- tetragonal VNO5 (space group P4/nmm): rev-vdW-DF2 V/N 10.3 Å³ per atom
- tetragonal Pb2STe (space group P4/mmm): DFT (LDA) V/N 29.2 Å³ per atom
- orthorhombic intermetallic YPd2Zn (space group Pmma): rMS-RPBEl V/N 19.0 Å³ per atom
- Ag2CdZn3Ga2S8 (space group P1), at 8 GPa: hybrid DFT (HSE06) V/N 19.5 Å³ per atom
- MgAl2Se4 (space group P-42m), P222 order: DFT (r2SCAN) V/N 25.2 Å³ per atom
- trigonal Ge4Sn2STe5 (space group P3m1): DFT (r2SCAN) V/N 28.4 Å³ per atom
- triclinic GaB4As3PSb (space group P1): DFT-PBEsol V/N 15.5 Å³ per atom
- orthorhombic zirconium ruthenium silicide (ZrRuSi) (space group Ima2): PET-MAD-S 1.6 (machine-learned potential) V/N 15.8 Å³ per atom; vs observed: ZrRuSi (P-62m): volume = 15.78 Å³/atom (diffraction)